Computed values

According to r2SCAN+D4, CuAlCOCl4 (P-1) (+0.5% uniaxial strain along [100]) has an atomic volume of 23.2 A^3/atom. As measured, unstrained CuAlCOCl4 (P-1) has a volume of 24.41 Å³/atom (298 K, diffraction).
At the PBEsol level, Zn2SeTe (P3m1) shows an atomic volume of 25.1 A^3/atom.
At the LDA level, Y4AgZn (P4/mmm) shows an atomic volume of 24.5 A^3/atom.
According to PET-MAD-S 1.6 (machine-learned potential), K2TeBr4I2 (I4/m, no. 87) (biaxially strained by +3% in the (001) plane) has an atomic volume of 38.3 A^3/atom.
According to LAK, Ti2TaCd (Fm-3m, no. 225) has an atomic volume of 18.6 A^3/atom.
According to OFR2, HfTiMnAu (P4mm, no. 99) has an atomic volume of 15.9 A^3/atom.
According to HSE06, Cu2PbTe3 (Cm, no. 8) has an atomic volume of 29.9 A^3/atom.
According to r²SCAN, AgCoP (F-43m, no. 216) has an atomic volume of 15.3 A^3/atom.
According to SevenNet-l3i5 (machine-learned potential), NbRhCo2 (P4/mmm) has an atomic volume of 13.2 A^3/atom.
At the PET-OMat-S (machine-learned potential) level, Cd2SeS (P-4m2, no. 115) (SL with (m, n) = (1, 1)) shows an atomic volume of 28.0 A^3/atom.
At the PET-OMat-S (machine-learned potential) level, Nb4TaTi3Si4 (C2/m, no. 12) shows an atomic volume of 16.1 A^3/atom.
At the MS-B86bl level, CaSnSe2 (R-3m, no. 166) shows an atomic volume of 27.9 A^3/atom.
According to revTPSS, Ba3ZnN2O (P4/mmm, no. 123) has an atomic volume of 21.9 A^3/atom.
At the rVV10 level, TiNbCAs (P-6m2, no. 187) shows an atomic volume of 14.3 A^3/atom.
According to PET-OMat-S (machine-learned potential), CdCN2 (cadmium cyanamide) (R-3m, no. 166) (uniaxial strain ∥ [1-100]: -0.75%) has an atomic volume of 13.7 A^3/atom. Measurements on unstrained CdCN2 (R-3m) find a volume of 13.10 Å³/atom (diffraction).
According to SCAN+rVV10, SnTe2 (tin ditelluride) (I4/mmm, no. 139) has an atomic volume of 31.3 A^3/atom.
According to AM05, Pd4PtAg4 (I4/mmm, no. 139) has an atomic volume of 15.4 A^3/atom.
According to PET-OMAD-S (machine-learned potential), Pb2Zn3S2Se3 (R3m, no. 160) has an atomic volume of 25.9 A^3/atom.
At the PBEsol level, BeCu2SiS4 (I-42m, no. 121) shows an atomic volume of 16.3 A^3/atom.
According to LDA, In5AlAs3Bi3 (P3m1) has an atomic volume of 31.0 A^3/atom.
At the r²SCAN level, Al2TeSe4 (I4/m, no. 87) shows an atomic volume of 26.9 A^3/atom.
According to LDA, CoPt3Si8 (Pm-3m, no. 221) has an atomic volume of 14.7 A^3/atom.
At the PET-MAD-S 1.6 (machine-learned potential) level, Pd3In (Pmmn) shows an atomic volume of 16.0 A^3/atom.
According to r²SCAN, Li5Ni (P-62m) has an atomic volume of 15.5 A^3/atom.
According to PET-OMAD-S (machine-learned potential), ZrPtAl (P-62m, no. 189) has an atomic volume of 17.4 A^3/atom.
According to PET-MAD-S 1.6 (machine-learned potential), In2Al5P7 (R3m, no. 160) has an atomic volume of 21.9 A^3/atom.
According to BEEF-vdW, RbCsBr2 (R-3m, no. 166) has an atomic volume of 48.2 A^3/atom.
At the MACE-MPA-0+D3(BJ) (machine-learned potential) level, Cd2Zn3Se3Te2 (R3m, no. 160) shows an atomic volume of 27.4 A^3/atom.
According to HSE06, Y2ScAlO6 (C2/m, no. 12) has an atomic volume of 11.2 A^3/atom.
According to PET-OMAD-S (machine-learned potential), MgZnO2 (P4/nmm, no. 129) has an atomic volume of 9.5 A^3/atom.
According to PBEsol, Cs2ZnH4 (I4/mmm) has an atomic volume of 17.4 A^3/atom.
According to r²SCAN, Cs2PtC2 (P-3m1, no. 164) has an atomic volume of 29.4 A^3/atom. Experiment gives it a volume of 28.71 Å³/atom (diffraction).